Computed values

PBE+D3(BJ) run on brucite MgH2O2, 2D sheet, 3-layer slab finished: ionization potential (IP) = 4.47 eV
rVV10 run on monoclinic In2Si2O7 (space group C2/m), (1 1 0)-oriented surface, t_film = 15.6 Å finished: ionization potential (IP) = 7.41 eV
r2SCAN+rVV10 run on Pt2SSe3 (space group Pm), sheet, 2 layers (remark: doubtful) finished: ionization potential (IP) = 5.21 eV
DFT (LDA) run on monoclinic HfO2, (0 1 0)-oriented surface, t_film = 5.2 Å finished: ionization potential (IP) = 3.95 eV
DFT-PBE run on Be3HgS2Se2 (space group R3m), (11-20) surface, 5.5 Å film finished: ionization potential (IP) = 5.69 eV
DFT-PBE run on cubic K2PtBr6 (space group Fm-3m), (1 1 1)-oriented surface, t_film = 5.8 Å finished: ionization potential (IP) = 6.27 eV
DFT-PBEsol run on monoclinic HfTiO4 (space group P2_1/m), (0 1 0)-oriented surface, t_film = 5.8 Å finished: ionization potential (IP) = 7.60 eV
r2SCAN+D3(BJ)-ATM run on trigonal Mg2SnZn3S3Se3 (space group P31m), (10-10)-oriented surface, t_film = 6.0 Å finished: ionization potential (IP) = 5.10 eV
DFT-PBEsol run on rock-salt KCl (space group Fm-3m), (001) surface, 15.6 Å film finished: ionization potential (IP) = 6.25 eV; vs experimental value: KCl (Fm-3m): ionisation energy = 8.6 eV (slow-electron absorption)
DFT-PBEsol run on orthorhombic Ta2O5 (space group Cmmm), (0 1 0)-oriented surface, t_film = 19.5 Å finished: ionization potential (IP) = 5.64 eV
DFT (r2SCAN) run on Hf2ZrS3Se3, Zr_Hf[0] (next to 2 S and 4 Se) in a sheet, 27-atom supercell finished: ionization potential (IP) = 6.12 eV
DFT (LDA) run on monoclinic Ga3Te2Se (space group Cm), 2D sheet, 2-layer slab finished: ionization potential (IP) = 5.11 eV
DFT-PBEsol run on GeO2, (001) slab, approx. thickness 11 Å, Se instead of the outermost O finished: ionization potential (IP) = 6.01 eV
hybrid DFT (HSE06) run on trigonal ScGaN2 (space group P3m1), (11-20)-oriented surface, t_film = 8.4 Å finished: ionization potential (IP) = 4.95 eV
HSEsol run on CdI2-type SnSe2, 2D sheet, 2-layer slab finished: ionization potential (IP) = 6.50 eV
PBE+D3(BJ) run on In2SeS (space group R3m), sheet, 2 layers (remark: doubtful) finished: ionization potential (IP) = 6.04 eV
HSEsol run on hexagonal Na3Bi (space group P6_3/mmc), (0001)-oriented surface, t_film = 4.8 Å finished: ionization potential (IP) = 3.06 eV
r2SCAN+D4 run on monoclinic Bi4SeS5 (space group Pm), 2D sheet, 3-layer slab (remark: doubtful) finished: ionization potential (IP) = 5.89 eV
DFT (r2SCAN) run on tetragonal Li2PbGeS4 (space group I-42m), (1 0 0)-oriented surface, t_film = 9.7 Å finished: ionization potential (IP) = 6.46 eV
DFT-PBEsol run on monoclinic Te8Se (space group C2), (1 0 0)-oriented surface, t_film = 7.4 Å finished: ionization potential (IP) = 4.85 eV
PBEsol+D3(BJ) run on GaSe (space group P-6m2), sheet, 4 layers finished: ionization potential (IP) = 5.00 eV; vs experimental value: GaSe (P-6m2): ionisation energy = 5.4 eV (ultraviolet photoemission in ultrahigh vacuum)
PBE0@PBE run on GeSi3 (space group R3m), (11-20) surface, 7.8 Å film, hydrogen-capped finished: ionization potential (IP) = 5.37 eV
DFT-PBEsol run on trigonal MgCd2SeTe2 (space group P3m1), (11-20)-oriented surface, t_film = 4.5 Å finished: ionization potential (IP) = 5.66 eV
DFT (LDA) run on Cd2ZnS2Se (space group P3m1), (11-20) surface, 6.2 Å film finished: ionization potential (IP) = 5.97 eV